DFT results

Task: estimate the DFT-PBEsol result for LiBiWO₆ in #74.
Answer: theoretical minimum direct band gap 1.580 eV

Experimentally, unstrained Ba3PbO (Pm-3m) has a volume of 32.54 Å³/atom (diffraction).
Q: What does PBE+D3(BJ) give for inverse perovskite Ba₃PbO (-1.6% biaxial strain in the (001) plane)?
A: The cell volume per atom is 32 Å3/atom.